Computed values

| compound | symmetry | system | functional | remark | result | expt. |
|---|---|---|---|---|---|---|
| PbFe2ZrO6 | R3 | -1% uniaxial strain along [0001] | PBE | - | mean transverse strain 0.207 % | - |
| Cd₂SrAs₂ | P3̄m1, No. 164 | - | MACE-MPA-0 (machine-learned potential) | - | volume 26.5 Å³ per atom | - |
| NbTaAl₂N₄O₂ | P1, No. 1 | -1% biaxial strain in the (001) plane | PBE | - | hole mass (harmonic mean over directions) 2.140 m_e; energy relative to the unstrained cell 1.633 meV/atom; mean in-plane stress, positive in tension -1.473 GPa | - |
| B2 NiMn | - | -1.2% biaxial strain in the (110) plane | PET-OMat-S (machine-learned potential) | not the ground state | volume 12.2 Å³ per atom | unstrained NiMn (Pm-3m): volume = 13.23 Å³/atom (diffraction) |
| Ni₂Ta₃Si | Fd3̄m, No. 227 | at 2.5 GPa | MACE-MPA-0 (machine-learned potential) | - | volume 14.4 Å³ per atom | - |
| Al₄PAs₃ | Pmm2, No. 25 | on the lattice of Ga4PAs3 | PBEsol | - | mean electron mass 0.30 electron masses | - |
| Sn₄Se₅S₃ | Cm, No. 8 | +3% uniaxial strain along [001] | MACE-MPA-0+D3(BJ) (machine-learned potential) | - | volume 25.0 Å³ per atom | - |
| iron diantimonide | I4/mcm, No. 140 | +0.5% uniaxial strain along [001] | MACE-MPA-0 (machine-learned potential) | - | volume 19.9 Å³ per atom | unstrained FeSb2 (Pnnm): volume = 20.32 Å³/atom (diffraction) |